Simulation summary

In4TeSeS2 (space group Cm) was studied in revPBE0+SOC, where its calculated band gap equals 1.92 eV.
Within GGA-PBEsol, Sc4AsTe3 (space group Cmmm) (on the lattice of La4AsTe3) is found to have a density of states within about 0.2 eV of the Fermi level of 0.820 states/eV per atom.
CuPt-ordered InAlP2 (space group R3m) was studied in DFT-LDA, where its volume equals 22.5 Å³/atom.
Fr2MoOI5 (space group I4mm) was studied in HSE (remark: not the ground state), where its volume equals 45.5 Å³/atom.
Within HLE17, In3AlPAs3 (space group Pmm2) (at 2 gigapascals) is found to have a calculated band gap of 0.70 eV.
Within PET-OMat-S (machine-learned potential), Zr3NiIn2 (space group P-3m1) (remark: doubtful: the cell is unstable against strain in DFT) is found to have an elastic constant C11 of 134.0 GPa, an elastic constant C12 of 114.2 GPa, an elastic constant C13 of 74.85 GPa, an elastic constant C33 of 165.9 GPa and an elastic constant C44 of 7.41 GPa.
RbPN2 (space group Fd-3m) was studied in GGA-PBEsol, where its lattice constant a equals 7.492 Å, its density equals 4.562 g/cm³ and its mean distance to the nearest neighbour equals 1.993 Å.
Within M06-SX, Pb3O4 (space group Pbam) ((100)-plane biaxial strain: +1.5%) is found to have a calculated band gap of 2.08 eV. In experiments on unstrained Pb3O4 (P42/mbc), the band gap is 2.1 eV (diffuse reflectance spectroscopy).
Cu2SnTe3 (space group Imm2) ((010)-plane biaxial strain: +2%) was studied in HLE17, where its density of states within about 0.2 eV of the Fermi level equals 0.120 states/eV per atom.
Sc3GaSe4Te2 (space group C2) was studied in GGA-PBEsol, where its formation energy equals -1.17 eV/atom.
Within MACE-MPA-0+D3(BJ) (machine-learned potential), SnHgZn3S3Te2 (space group Cm) (remark: without LO-TO splitting) is found to have a highest zone-center phonon of 306 cm-1.
ScPdAg (space group P63/mmc) was studied in DFT-LDA, where its formation energy equals -0.60 eV/atom.
MgCdSe2 (space group I-42d) was studied in r²SCAN, where its calculated band gap equals 2.11 eV.
V5Pd (space group Cmmm) (at 3 gigapascals) was studied in GGA-PBEsol, where its volume equals 13.0 Å³/atom.
Within r²SCAN, quaternary Heusler CrFeCoGa (space group F-43m) (remark: doubtful: the cells may be in different spin or electronic states, so their differences needn't come from the stated change) is found to have a density of states within about 0.2 eV of the Fermi level of 1.115 states/eV per atom, a mean Fermi velocity of 2.095 10⁵ m/s, a spin polarisation near the Fermi level of -11.47 % and a largest spin moment on one atom of 2.198 μB.
CaMgAg4Se8 (space group I-4) was studied in WC (remark: doubtful: it includes the strain energy of another functional's geometry), where its formation energy equals -0.38 eV/atom.
Within HSE12, SnGe2 (space group P-3m1) (+1% (0001) biaxial strain, out-of-plane dimension fixed) is found to have a calculated band gap of 0.00 eV.
Within DFT-LDA, AgMn2GaTe4 (space group I-42m) is found to have a magnetic moment of 0.00 μB/atom.
Within GGA-PBEsol, Ti2Ru2CN (space group Imm2) is found to have a bulk modulus of 218 GPa.
Within PET-MAD-S 1.6 (machine-learned potential), SrAgPt2Sn (space group I-4m2) is found to have a bulk modulus of 91 GPa.
Within GGA-PBEsol, vacancy-ordered double perovskite Rb2TeBr6 (space group Fm-3m) (on the lattice of Cs2TeBr6) is found to have an electron effective mass of 0.39 m_e.
Within HSE, Mn3ZnO4 (space group P-43m) (remark: not the ground state) is found to have a volume of 13.2 Å³/atom.
CoPd3 (space group P4/mmm) ((001)-plane biaxial strain: -1%) was studied in r²SCAN, where its magnetic moment equals 0.73 μB/atom. When unstrained CoPd3 (phase not stated) is measured, the saturation moment per atom is 0.85 μB (extrapolated to 0 K and infinite field, magnetic induction).
Within rSCAN, SrPdAs (space group I41md) is found to have a density of states within about 0.4 eV of the Fermi level of 0.425 states/eV per atom.
Y2LuFeO (space group P4/mmm) (at 15 gigapascals) was studied in PBEsol+SOC, where its density of states within about 0.2 eV of the Fermi level equals 1.067 states/eV per atom, its largest spin moment on one atom equals 2.280 μB and its largest orbital moment on one atom, in size equals 0.090 μB.
NiCN2 (space group P-6m2) was studied in B3LYP, where its magnetic moment equals 0.00 μB/atom.
WRu2Cu (space group Pmmm) was studied in SOGGA11, where its density of states within about 0.2 eV of the Fermi level equals 0.589 states/eV per atom, its mean Fermi velocity equals 3.452 10⁵ m/s, its Drude plasma energy (mean over directions) equals 4.085 eV and its resistivity times mean free path, ρλ (mean over directions) equals 13.66 10⁻¹⁶ Ω m².
Within HSE, Ba2CdAs2 (space group Cmc21) is found to have a volume of 32.8 Å³/atom. In the lab, it shows a volume of 32.18 Å³/atom (150 K, diffraction).
TaNb3V4Al4 (space group Pmm2) ((001)-plane biaxial strain: -0.5%) was studied in r2SCAN+SOC, where its density of states within about 0.4 eV of the Fermi level equals 0.798 states/eV per atom, its energy relative to the unstrained cell equals 0.836 meV/atom and its mean in-plane stress, positive in tension equals -1.609 GPa.
Ca2LaTaO6 (space group C2/m) was studied in SevenNet-0 (machine-learned potential), where its bulk modulus equals 124 GPa.
rhombohedral Sb (space group R-3m) ((11-20)-plane biaxial strain: +0.5%) was studied in r²SCAN (remark: without LO-TO splitting), where its highest zone-center phonon equals 159 cm-1. Experiment gives unstrained Sb (rhombohedral beta-antimony, R-3m) a highest zone-centre phonon of 150.1 cm⁻¹ (Raman microscopy).
Pb4SnS3Se2 (space group Imm2) was studied in HSE, where its formation energy equals -0.53 eV/atom.